Calculated properties

crystal  space group  case  theory  remark  result  experiment
GaP  R-3m  (0001) slab, 6.4 Å thick layer  PBE0@PBE  -  ionization potential 5.69 eV  GaP (F-43m): ionisation energy 5.83 eV (photothreshold)
NiAs-type CrSb  -  (10-10) slab, 3.4 Å thick layer  r²SCAN+rVV10  doubtful: it includes the strain energy of another functional's geometry  surface energy 1.14 J/m²  -
ordered W0.25Mo0.75  P4/mmm  (110) slab, 6.7 Å thick layer  PET-OMAD-S (machine-learned potential)  -  surface energy 3.20 J/m²  -
WZ InP  -  (10-10) slab, 14.4 Å thick layer  PBE+rVV10L  -  calculated smallest direct gap 0.958 eV  InP (P63mc): band gap 1.42 eV (nanostructure, 300 K, photoluminescence)
MoSSe  Cm  2D slab, 1 layer thick  PET-MAD-S 1.6+D3(BJ) (machine-learned potential)  -  cleavage energy 0.43 J/m²  -
Al4InP3Sb2  Cm  -  DFT (r2SCAN)  -  mean electron effective mass 0.37 electron masses  -
BaSr3F8  C2/m  Sc substituting for Sr (site 1 of 2), 11.1% Sc  DFT (PBEsol)  doubtful: the moment doesn't fit the electron count, so bands are partly filled on this k-mesh  calculated widest gap near the Fermi level 6.545 eV; calculated gap between filled and empty levels 0.000 eV  -
chalcopyrite AgGaS2  I-42d  (110) slab, 8.2 Å thick layer  PBE+D3(BJ)  -  ionization potential 5.96 eV  -
GeBi2Sb2Te7  P-3m1  neutral Sb-on-Bi antisite defect, simulation box of 36 atoms  HSE06@PBE  -  calculated widest gap near the Fermi level 0.427 eV; calculated gap between filled and empty levels 0.427 eV  -
GeSiCSn  P3m1  (11-20) slab, 5.6 Å thick layer  DFT (PBEsol)  -  surface energy 1.07 J/m²  -
W2Mo  Cmmm  (010) slab, 9.5 Å thick layer  DFT (PBEsol)  -  work function 4.11 eV  -
AlIn2GaTe2Se2  C2  -  DFT (PBEsol)  -  mean distance from In to its 4 nearest neighbours 3.013 Å; mean distance from Al to its 4 nearest neighbours 3.004 Å  -
TaN  P-62m  (10-10) surface, 7.5 Å film  DFT (PBEsol)  -  density of states within about 0.2 eV of the Fermi level 0.375 states/eV per atom  -
Li5CuO2S  P4/mmm  neutral vacant S site, 36 atoms per supercell, pure elements as reference  AM05  doubtful: it includes the strain energy of another functional's geometry  formation energy 4.75 eV  -
SnGeSi10  P1  -  DFT (PBE)  -  lattice constant a 3.951 Å; lattice constant b 6.852 Å; lattice constant c 10.47 Å  -
Bi2Sb2Se3Te3  C2/m  2D slab, 1 layer thick  PBEsol+D3  -  ionization potential 5.33 eV  -